NdMg5Ni (Cmcm): theory against experiment

Volume
- lab: 22.02 Å³/atom (293 K, diffraction)
- calculated, r2SCAN: 21.86 Å³/atom
- calculated, PBEsol: 21.46 Å³/atom